Simulation summary

HSE06 predicts that Ta6NbWC4N4 (Fmm2) (+2% uniaxial strain along [010], other dimensions held) has a calculated band gap of 0.0 eV.
r²SCAN gives Nb₃TaO₈ (Pmmm, no. 47) a calculated band gap of 0.0 eV.
vdW-DF2 gives Ni5GeSi (P4/mmm) a calculated band gap of 0.0 eV.
HSE06 gives Zn₅HgSe₃Te₃ (P3m1, no. 156) (shear strain of +2.25% between the [112̄0] and [11̄00] directions) a calculated band gap of 1.1 eV.
LDA predicts that C₁₄H₁₄B₂N₂O₁₂Pt (P1̄, no. 2) (pressure: 4.5 GPa) has a calculated band gap of 1.0 eV.
HSEsol predicts that Ba₂AgCd₄Al₃ (P4̄m2, no. 115) (constrained to the Ba₂AgIn₄Al₃ lattice) has a calculated band gap of 0.0 eV.
LDA gives ZrP₂O₆H₂ (P3̄m1, no. 164) a calculated band gap of 4.3 eV.
PBEsol gives CaMg₂Ir (Cmcm, no. 63) (-1% (001) biaxial strain) a calculated band gap of 0.0 eV.
As measured, In3Al2P5 (alloy, P63mc) has a band gap of 2.23 eV (nanostructure, 300 K, photoluminescence). optB88-vdW gives In₃Al₂P₅ (R3m, no. 160) a calculated band gap of 1.5 eV.
Measurements on ZrS3 (monoclinic, P21/m) find an optical gap of 2.17 eV (single crystal, optical transmission). HSE06+D3 predicts that ZrS₃ (Cmcm, no. 63) has a calculated band gap of 1.9 eV.
r²SCAN predicts that PdCo₂Sn₄ (C2/m, no. 12) (+0.8% (100) biaxial strain) has a calculated band gap of 0.0 eV.
PBEsol gives MgAg₂TeSe₄ (P2/m, no. 10) a calculated band gap of 0.0 eV.